Compound; Space group; Theory; Remark; Result; observed
tetragonal chromium boride (Cr₅B₄); #131; r2SCAN meta-GGA; the magnetic order is undecided; "largest atomic moment 1.77 μB; magnetisation 0.11 T; size of the spin polarisation at Fermi level 15 %; lead of parallel spins over the best other order -32 meV per magnetic atom"; -
orthorhombic NiRh₄Ga₃ intermetallic; #47; r2SCAN meta-GGA; -; "largest atomic moment 1.04 μB; magnetisation 0.19 T; size of the spin polarisation at Fermi level 46 %; lead of parallel spins over the best other order 19 meV per magnetic atom"; -
RbTaSb2; C2/c; r2SCAN meta-GGA; -; "largest atomic moment 0.33 μB; magnetisation 0.00 T; size of the spin polarisation at Fermi level 0.00 %; lead of parallel spins over the best other order -6 meV per magnetic atom"; -
monoclinic Cs₁₅Ca₁₆RhI₁₆Br₃₂; #8; r2SCAN0; the magnetic order is undecided; "largest atomic moment 1.67 μB; magnetisation 0.01 T"; -
triclinic barium chromium niobium oxide (Ba₃CrNb₃₂O₅₆); #1; r2SCAN meta-GGA; the magnetic order is undecided; "largest atomic moment 2.91 μB; magnetisation 0.04 T"; -
tetragonal Ti₇Pd₁₁In₂ intermetallic; #139; r2SCAN meta-GGA; the magnetic order is undecided; "largest atomic moment 0.81 μB; magnetisation 0.00 T; size of the spin polarisation at Fermi level 0.00 %; lead of parallel spins over the best other order -6 meV per magnetic atom"; -
tetragonal copper metavanadate; #122; HSE06 hybrid DFT; -; "largest atomic moment 0.76 μB; magnetisation 0.00 T; lead of parallel spins over the best other order -3 meV per magnetic atom"; CuV2O6 (triclinic, P-1): ordered moment 0.72 μB (for Cu, 0 K, powder neutron diffraction with NMR extrapolation)
monoclinic cobalt pyrovanadate; #14; r2SCAN meta-GGA; -; "largest atomic moment 2.50 μB; magnetisation 0.00 T; lead of parallel spins over the best other order -6 meV per magnetic atom"; -
Ru7Nb3O20; Cmm2; r2SCAN meta-GGA; the magnetic order is undecided; "largest atomic moment 0.76 μB; magnetisation 0.14 T; size of the spin polarisation at Fermi level 62 %"; -
triclinic Ba₁₅BiCu₈W₈O₄₈; #1; r2SCAN+U; the magnetic order is undecided; largest atomic moment 0.68 μB; -
hexagonal strontium beryllium silicide (Sr₂BeSi); #194; r2SCAN+rVV10; the magnetic order is undecided; "largest atomic moment 0.06 μB; magnetisation 0.02 T; size of the spin polarisation at Fermi level 9 %"; -
orthorhombic potassium iridium oxide (K₂₄Ir₈O₃₃); #35; r2SCAN meta-GGA; the magnetic order is undecided; "largest atomic moment 0.66 μB; magnetisation 0.00 T; lead of parallel spins over the best other order -2 meV per magnetic atom"; -
monoclinic titanium chromium silicide (Ti₃Cr₂Si₃); #12; r2SCAN meta-GGA; -; "largest atomic moment 2.18 μB; magnetisation 0.00 T; size of the spin polarisation at Fermi level 0.00 %; lead of parallel spins over the best other order -34 meV per magnetic atom"; -
Fe2TeO6; P42/mnm; r2SCAN+rVV10; -; "largest atomic moment 3.89 μB; magnetisation 0.00 T; lead of parallel spins over the best other order -133 meV per magnetic atom"; ordered moment 4.19 μB (for Fe, 4.2 K)
trigonal Sc₃Mg₈Al intermetallic; #164; r2SCAN meta-GGA; the magnetic order is undecided; "largest atomic moment 0.32 μB; magnetisation 0.07 T; size of the spin polarisation at Fermi level 12 %; lead of parallel spins over the best other order 2 meV per magnetic atom"; -
rhombohedral Lu₃MgCo₇Ga intermetallic; #160; r2SCAN meta-GGA; -; "largest atomic moment 1.65 μB; magnetisation 0.60 T; size of the spin polarisation at Fermi level 24 %; lead of parallel spins over the best other order 16.4 meV per magnetic atom"; -
tetragonal UNi₃ intermetallic; #115; r2SCAN meta-GGA; the magnetic order is undecided; "largest atomic moment 1.89 μB; magnetisation 0.38 T; size of the spin polarisation at Fermi level 61 %; lead of parallel spins over the best other order 4 meV per magnetic atom"; -
tetragonal Ba₂Gd₇Sb₅Te₄; #139; r2SCAN meta-GGA; -; "largest atomic moment 7.09 μB; magnetisation 0.00 T; size of the spin polarisation at Fermi level 0.00 %; lead of parallel spins over the best other order -14 meV per magnetic atom"; -
Fe2O3; C2/c; r2SCAN+U; -; "largest atomic moment 3.96 μB; magnetisation 0.53 T; lead of parallel spins over the best other order -271 meV per magnetic atom"; "Fe2O3 (cubic spinel, Fd-3m): saturation magnetisation 0.503 T (approximate, acicular particles); Fe2O3 (α, R-3c): ordered moment 4.9 μB (for Fe)"
Chevrel-phase KMo₆S₈; -; r2SCAN meta-GGA; the magnetic order is undecided; "largest atomic moment 0.12 μB; magnetisation 0.05 T; size of the spin polarisation at Fermi level 39 %"; -
tetragonal Sc₅Ni₃ intermetallic; #130; r2SCAN meta-GGA; the magnetic order is undecided; "largest atomic moment 0.11 μB; magnetisation 0.03 T; size of the spin polarisation at Fermi level 2 %; lead of parallel spins over the best other order 3 meV per magnetic atom"; -
monoclinic sodium nickel oxide (NaNi₃O₆); #12; r2SCAN+U; the magnetic order is undecided; "largest atomic moment 0.93 μB; magnetisation 0.10 T; lead of parallel spins over the best other order 0.0 meV per magnetic atom"; -
orthorhombic vanadium monoxide; #63; r2SCAN+U; -; "largest atomic moment 2.15 μB; magnetisation 0.00 T; lead of parallel spins over the best other order -423 meV per magnetic atom"; -
α-strontium manganite; #194; r2SCAN+U; -; "largest atomic moment 2.51 μB; magnetisation 0.00 T; lead of parallel spins over the best other order -71 meV per magnetic atom"; SrMnO3 (cubic, Pm-3m): ordered moment 2.6 μB (for Mn, 77 K)